Simulation summary

According to MS1, Pt2NbSSe5 in P3m1, no. 156 (pressure: 1 GPa) has a calculated band-gap energy of 0.0 eV.
According to r²SCAN+rVV10, C16H48Ge4In2P2 in P-1 has a me* of 0.49 mₑ.
At the DFT-LDA level, NbGeO4 in Cmmm, no. 65 (under biaxial strain of +2% in the (001) plane) shows a N(E) within ~0.2 eV of EF of 0.270 states/eV per atom.
At the HSE06 hybrid DFT level, Ir4LaCaAs4 in P4/mmm, no. 123 shows a N(E) within ~0.2 eV of EF of 0.310 states/eV per atom.
At the DFT (PBEsol) level, Mo5WN3 in P3m1, no. 156 (under biaxial strain of +2% in the (0001) plane) shows an atomic volume of 12 Å3/atom.
At the PET-MAD-S 1.6 (machine-learned potential) level, WMoBa6O12 in R-3, no. 148 (under biaxial strain of -2% in the (10-10) plane) shows a strain energy of 5.855 meV/atom and a mean in-plane stress (negative in compression) of -2.543 GPa.
According to DFT (PBEsol), ScInGaTiO6 in R3 has an atomic volume of 11 Å3/atom.
At the MS-B86bl level, TaRu in P4/mmm (at 8 GPa) shows an atomic volume of 15 Å3/atom. Experimentally, TaRu (P4/mmm) at ambient pressure has a volume of 15.96 Å³/atom (diffraction).